DFT results

| Crystal | Space group | Case | Method | Remark | K_0 [GPa] | experimental value |
|---|---|---|---|---|---|---|
| SnPb4Se2Te3 | R3m, rhombohedral | - | GFN1-xTB (tight binding) | - | 98 | - |
| TaB | Fm-3m, cubic | - | hybrid DFT (HSE06) | - | 271 | TaB (Cmcm): bulk modulus = 302 GPa (compression measurement) |
| C8H7ClO2Ru | P-1, triclinic | - | rVV10 | - | 11 | - |
| BiSc2Se | Pmmn, orthorhombic | - | DFT (r2SCAN) | - | 73 | - |
| FePt6Ag | I4/mmm | - | EAM (force field) | - | 275 | - |
| Ag2SrTe2 | I4/mmm, tetragonal | - | DFT-PBEsol | - | 50 | - |
| Cr2Ta5 | C2/m, monoclinic | at the lattice parameters of Ta5Mo2 | DFT (r2SCAN) | - | 167 | - |
| antifluorite SnMg2 | - | - | DFT-PBEsol | - | 44 | bulk modulus = 41.3 GPa (single crystal, from measured single-crystal elastic constants) |
| Mo6C5 | C2/m, monoclinic | - | DFT-PBEsol | - | 221 | - |
| PbPdTi | F-43m, cubic | - | hybrid DFT (HSE06) | - | 124 | - |
| Ir2La2MgLiSi4 | C222, orthorhombic | - | PET-OMat-S (machine-learned potential) | - | 109 | - |
| AlPSiS | P3m1, trigonal | - | r2SCAN+D3(BJ) | - | 38 | - |
| Zn2Hg2CdSe5 | R3m, rhombohedral | - | DFT (r2SCAN) | - | 55 | - |
| BiLiCs2Cl6 | Fm-3m, cubic | - | hybrid DFT (HSE06) | - | 20 | - |
| NiFeCaSi2 | I-4m2, tetragonal | - | MACE-MPA-0 (machine-learned potential) | - | 103 | - |
| Mn7Fe2 | P-62m, hexagonal | - | PET-OMat-S (machine-learned potential) | - | 166 | - |
| HoOF | R-3m | - | SevenNet-0 (machine-learned potential) | - | 130 | - |
| Hg5CdS2Te4 | P3m1, trigonal | - | DFT-PBEsol | - | 45 | - |
| SnIr7 | Fm-3m, cubic | - | rev-vdW-DF2 | - | 312 | - |
| Zn2Cd2STe3 | R3m, rhombohedral | at the lattice parameters of Mg2Zn2STe3 | DFT (r2SCAN) | - | 53 | - |
| Pb2AgCa | P4/nmm, tetragonal | - | DFT (LDA) | - | 53 | - |
| CdLaAu2Zn2 | P-3m1 | - | DFT (r2SCAN) | - | 88 | - |
| Cr7Ge | Pm-3, cubic | - | hybrid DFT (HSE06) | - | 273 | - |
| Sn4MgSe5 | I4/m, tetragonal | - | DFT-PBEsol | - | 53 | - |
| Ni2Fe2Co3Mn | P-4m2, tetragonal | - | DFT-PBEsol | not the ground state | 286 | - |
| CsGeSb | P63mc, hexagonal | - | MACE-MPA-0 (machine-learned potential) | - | 33 | - |
| Al4NP2Sb | Ima2, orthorhombic | - | PET-OMAD-S (machine-learned potential) | - | 81 | - |
| Ta3Hf2W3 | Immm | - | PET-OMat-S (machine-learned potential) | - | 176 | - |
| PtIr2Si2 | P-3m1 | - | hybrid DFT (HSE06) | - | 235 | - |
| SrFe2O6 | P63/mcm | - | DFT-PBEsol | not the ground state | 113 | - |
| TaLaPb2O6 | R-3, rhombohedral | - | DFT (r2SCAN) | - | 104 | - |
| NiCo2TiSi5 | P3m1, trigonal | - | DFT-PBEsol | - | 179 | - |